Simulation summary

Formula  Space group  Method  Remark  Result  observed
LuMn2Ge2  I4/mmm  r²SCAN  -  highest magnetic moment on any atom 3.43 μB; Js 0.00 T; modulus of the electron spin polarization P(EF) 0.0 %; ferromagnetic stabilization energy relative to the lowest competing magnetic order -34 meV per magnetic atom  ordered moment 2.32 μB (polycrystal, for Mn, 2 K, neutron powder diffraction)
tetragonal KV2P2  I4/mmm, #139  r²SCAN  -  highest magnetic moment on any atom 1.05 μB; Js 0.00 T; modulus of the electron spin polarization P(EF) 0.0 %; ferromagnetic stabilization energy relative to the lowest competing magnetic order -47.1 meV per magnetic atom  -
triclinic Sr2BiCoO6  P-1, #2  r²SCAN  -  highest magnetic moment on any atom 0.10 μB; Js 0.00 T; ferromagnetic stabilization energy relative to the lowest competing magnetic order -107 meV per magnetic atom  -
hexagonal YMn3FeB  P6/mmm, #191  r²SCAN  -  highest magnetic moment on any atom 2.85 μB; Js 1.48 T; modulus of the electron spin polarization P(EF) 35 %; ferromagnetic stabilization energy relative to the lowest competing magnetic order 27.2 meV per magnetic atom  -
rhombohedral CoWF6  R-3, #148  r2SCAN+U  -  highest magnetic moment on any atom 2.64 μB; Js 0.11 T; ferromagnetic stabilization energy relative to the lowest competing magnetic order -29 meV per magnetic atom  -
tetragonal Cs3Co3FeO8  P-4, #81  PBE+U  -  highest magnetic moment on any atom 3.45 μB; Js 0.08 T; ferromagnetic stabilization energy relative to the lowest competing magnetic order -442 meV per magnetic atom  -
monoclinic RbCuFeF7  P2_1, #4  r2SCAN+U  -  highest magnetic moment on any atom 3.97 μB; Js 0.25 T; ferromagnetic stabilization energy relative to the lowest competing magnetic order 2 meV per magnetic atom  -
Co2SnS4  I-42m  r²SCAN  -  highest magnetic moment on any atom 2.21 μB; Js 0.00 T; ferromagnetic stabilization energy relative to the lowest competing magnetic order -145 meV per magnetic atom  -
monoclinic KLiMn2O4  C2/m, #12  r2SCAN+U+rVV10  -  highest magnetic moment on any atom 3.29 μB; Js 0.00 T; ferromagnetic stabilization energy relative to the lowest competing magnetic order -62.8 meV per magnetic atom  -
MnVF6  Imma  r2SCAN+U  -  highest magnetic moment on any atom 3.82 μB; Js 0.49 T; modulus of the electron spin polarization P(EF) 100 %; ferromagnetic stabilization energy relative to the lowest competing magnetic order 7.1 meV per magnetic atom  -
tetragonal ZrMoCo4Ga2  P4/mmm, #123  r²SCAN  -  highest magnetic moment on any atom 1.17 μB; Js 0.44 T; modulus of the electron spin polarization P(EF) 98 %; ferromagnetic stabilization energy relative to the lowest competing magnetic order 98 meV per magnetic atom  -
orthorhombic Na4Mn3As2Se2  Cmm2, #35  r²SCAN  the magnetic order is undecided  highest magnetic moment on any atom 4.11 μB; Js 0.24 T; ferromagnetic stabilization energy relative to the lowest competing magnetic order -338 meV per magnetic atom  -
rhombohedral CaY3H4  R-3m, #166  GGA-PBE  -  highest magnetic moment on any atom 0.06 μB; Js 0.04 T; modulus of the electron spin polarization P(EF) 35 %; ferromagnetic stabilization energy relative to the lowest competing magnetic order 4 meV per magnetic atom  -
tetragonal CoRuSbO6  P4_2nm, #102  r2SCAN+U  -  highest magnetic moment on any atom 2.46 μB; Js 0.00 T  -
NiPd  I41/amd  r²SCAN  -  highest magnetic moment on any atom 0.97 μB; Js 0.53 T; modulus of the electron spin polarization P(EF) 76 %; ferromagnetic stabilization energy relative to the lowest competing magnetic order 74 meV per magnetic atom  -
CuFeO(AsO4)  C2/c  r2SCAN+U  -  highest magnetic moment on any atom 4.01 μB; Js 0.00 T; ferromagnetic stabilization energy relative to the lowest competing magnetic order -45 meV per magnetic atom  -
hexagonal Ta2Be2C3  P6_3/mmc, #194  r²SCAN  the magnetic order is undecided  highest magnetic moment on any atom 0.12 μB; Js 0.12 T; modulus of the electron spin polarization P(EF) 6 %; ferromagnetic stabilization energy relative to the lowest competing magnetic order 2.2 meV per magnetic atom  -
Co3TeCl4  I212121  r2SCAN+U  -  highest magnetic moment on any atom 2.55 μB; Js 0.00 T; ferromagnetic stabilization energy relative to the lowest competing magnetic order -44 meV per magnetic atom  -
LiMnO2  Pmmn  r²SCAN  -  highest magnetic moment on any atom 3.16 μB; Js 0.00 T; ferromagnetic stabilization energy relative to the lowest competing magnetic order -132 meV per magnetic atom  ordered moment 3.69 μB (for Mn, at 11 K, by neutron diffraction, on a powder)
triclinic MnFeRe2O8  P1, #1  r2SCAN+U  -  highest magnetic moment on any atom 4.07 μB; Js 0.00 T; ferromagnetic stabilization energy relative to the lowest competing magnetic order -11 meV per magnetic atom  -
In2CrTe4  C2  r2SCAN+rVV10  the magnetic order is undecided  highest magnetic moment on any atom 3.61 μB; Js 0.00 T; ferromagnetic stabilization energy relative to the lowest competing magnetic order 0.0 meV per magnetic atom  -
monoclinic Na9Fe3S8  Cm, #8  r²SCAN  -  highest magnetic moment on any atom 3.44 μB; Js 0.00 T; ferromagnetic stabilization energy relative to the lowest competing magnetic order -10 meV per magnetic atom  -
orthorhombic MnTaN2  Cmcm, #63  r²SCAN  -  highest magnetic moment on any atom 3.35 μB; Js 0.00 T; modulus of the electron spin polarization P(EF) 0.0 %; ferromagnetic stabilization energy relative to the lowest competing magnetic order -5.9 meV per magnetic atom  -
monoclinic Y2Cu3O6  C2/m, #12  r²SCAN  -  highest magnetic moment on any atom 0.65 μB; Js 0.00 T; ferromagnetic stabilization energy relative to the lowest competing magnetic order -11.3 meV per magnetic atom  -
monoclinic Na2Fe5O8  C2, #5  r²SCAN  -  highest magnetic moment on any atom 3.44 μB; Js 0.23 T; ferromagnetic stabilization energy relative to the lowest competing magnetic order -382 meV per magnetic atom  -
triclinic Fe2ScNbO6  P1, #1  r2SCAN+U  -  highest magnetic moment on any atom 3.40 μB; Js 0.00 T; ferromagnetic stabilization energy relative to the lowest competing magnetic order -23 meV per magnetic atom  -
tetragonal Mg4Ni3O8  I4/mmm, #139  r2SCAN+U+rVV10  -  highest magnetic moment on any atom 1.65 μB; Js 0.00 T; ferromagnetic stabilization energy relative to the lowest competing magnetic order -130 meV per magnetic atom  -
monoclinic AgTcCl6  C2, #5  HSE06+D3  -  highest magnetic moment on any atom 1.90 μB; Js 0.13 T; ferromagnetic stabilization energy relative to the lowest competing magnetic order 24 meV per magnetic atom  -
HgCr2S4  Fd-3m  GGA-PBE  -  highest magnetic moment on any atom 2.71 μB; Js 0.51 T; ferromagnetic stabilization energy relative to the lowest competing magnetic order 7 meV per magnetic atom  ordered moment 2.71 μB (for Cr, 4.2 K), saturation moment per atom 0.764 μB (spinel)
monoclinic YMnO3 (yttrium manganate)  P2_1/c, #14  r2SCAN+U+rVV10  -  highest magnetic moment on any atom 3.22 μB; Js 0.00 T; ferromagnetic stabilization energy relative to the lowest competing magnetic order -49.1 meV per magnetic atom  YMnO3 (hexagonal, P63cm): ordered moment 3.24 μB (for Mn, 6 K, neutron powder diffraction), saturation moment per atom 0.04 μB (in a saturating field, average per Mn over oxygen-deficient strained film on Al2O3 with coexisting ferromagnetic and antiferromagnetic regions, SQUID magnetometry)
monoclinic SrRu2O6  C2/m, #12  r²SCAN  -  highest magnetic moment on any atom 1.27 μB; Js 0.00 T; ferromagnetic stabilization energy relative to the lowest competing magnetic order -112 meV per magnetic atom  SrRu2O6 (P-31m): ordered moment 1.425 μB (for Ru, 7.5 K, neutron powder diffraction)
monoclinic Cu2V2O7 (copper divanadate)  C2/m, #12  GGA-PBEsol  -  highest magnetic moment on any atom 0.46 μB; Js 0.00 T; ferromagnetic stabilization energy relative to the lowest competing magnetic order -61 meV per magnetic atom  Cu2V2O7 (Fdd2): ordered moment 0.93 μB (for Cu, neutron diffraction)